Q: What does PET-OMAD-S (machine-learned potential) give for bct C (I4/mmm, #139)?
A: The compression modulus is 395 GPa.
When C (diamond, Fd-3m) is measured, the bulk modulus is 443 GPa.